DFT results

orthorhombic zinc germanium nitride (space group Pna21, orthorhombic), Au-for-Zn substitution (AuZn), 1 out of 8; DFT-PBEsol (remark: doubtful: the moment doesn't fit the electron count, so bands are partly filled on this k-mesh); calculated max. energy gap near E_F: 0.883 eV; calculated HOMO-LUMO gap: 0.000 eV [expt.: undoped ZnGeN2 (Pna21): band gap 3.2 eV (powder, diffuse reflectance at room temperature)]